DFT results

We ran r2SCAN+rVV10 on TaSn3S2Se6 (P3m1, No. 156) and found that its cell volume per atom is 25 A^3/atom.
We ran HSE06+D3 on Zr2TiS3Se3 (R3, No. 146) (+0.5% uniaxial deformation along [11-20]) and found that its cell volume per atom is 23 A^3/atom.
We ran LDA on MgHgS2 (C2/c, No. 15) and found that its cell volume per atom is 20 A^3/atom.
When InGaS3 (Cmc21, No. 36) is calculated with rev-vdW-DF2, the cell volume per atom is 23 A^3/atom.
We ran PET-OMAD-S (machine-learned potential) on TiGe (P4/mmm, No. 123) and found that its cell volume per atom is 15 A^3/atom.
We ran GGA-PBEsol on Nb3SnC (Cmcm, No. 63) (+1% (100) biaxial strain) and found that its cell volume per atom is 16 A^3/atom.
We ran r2SCAN+rVV10 on VRuPdSi3 (Pmm2) and found that its cell volume per atom is 15 A^3/atom.
We ran PET-OMat-S (machine-learned potential) on SrMg4O5 (C2/m) (+4.5% biaxial strain in the (001) plane) and found that its cell volume per atom is 12 A^3/atom.
We ran r²SCAN on Ta2Ag2C (R-3m, No. 166) and found that its cell volume per atom is 15 A^3/atom.
We ran r²SCAN on Ba2Lu2O5 (Ima2) and found that its cell volume per atom is 18 A^3/atom.
We ran GGA-PBEsol on LaAgZn2 (Fm-3m) and found that its cell volume per atom is 20 A^3/atom.
When C24H18N6 (P-1, No. 2) (-1.2% (010) biaxial strain) is calculated with HSE06+D3, the cell volume per atom is 10 A^3/atom. In experiments on unstrained C24H18N6 (P-1), the volume is 10.20 Å³/atom (298 K, diffraction).
We ran PET-OMat-S (machine-learned potential) on WMo10 (C2/m) and found that its cell volume per atom is 16 A^3/atom.
When BaAl2HfO6 (P4/mmm, No. 123) is calculated with MACE-MPA-0 (machine-learned potential), the cell volume per atom is 11 A^3/atom.
When bcc lanthanum is calculated with PBEsol+D3(BJ), the cell volume per atom is 32 A^3/atom. As measured, La (Fm-3m) has a volume of 37.13 Å³/atom (diffraction).
We ran SG4 on Ag5In2Sn2 (P-3m1, No. 164) (under an applied pressure of 0.5 GPa) and found that its cell volume per atom is 20 A^3/atom.
We ran vdW-DF-C09 on ZnHgSSe (P3m1) (-3% biaxial strain in the (10-10) plane) and found that its cell volume per atom is 23 A^3/atom.
We ran GGA-PBEsol on tantalum phosphide (Cmcm, No. 63) and found that its cell volume per atom is 15 A^3/atom.
We ran PET-OMat-S (machine-learned potential) on sodium manganese dioxide (P2/c, No. 13) (+0.75% uniaxial deformation along [001]) and found that its cell volume per atom is 11 A^3/atom. In the lab, unstrained NaMnO2 (C2/m) shows a volume of 10.70 Å³/atom (diffraction).
When CrPd9Au2 (P4/mmm, No. 123) is calculated with GGA-PBEsol, the cell volume per atom is 15 A^3/atom.
We ran rev-vdW-DF2 on VNbO5 (P4/nmm, No. 129) (-0.75% uniaxial deformation along [100]) and found that its cell volume per atom is 13 A^3/atom.
We ran PET-MAD-S 1.6 (machine-learned potential) on KYHfTiO6 (F-43m) (at 4 GPa) and found that its cell volume per atom is 12 A^3/atom.
We ran PET-OMat-S+D3(BJ) (machine-learned potential) on thiocyanogen (P212121, No. 19) and found that its cell volume per atom is 19 A^3/atom.
When CuSn3O4 (P4mm) (-1% biaxial strain in the (001) plane) is calculated with rev-vdW-DF2, the cell volume per atom is 17 A^3/atom.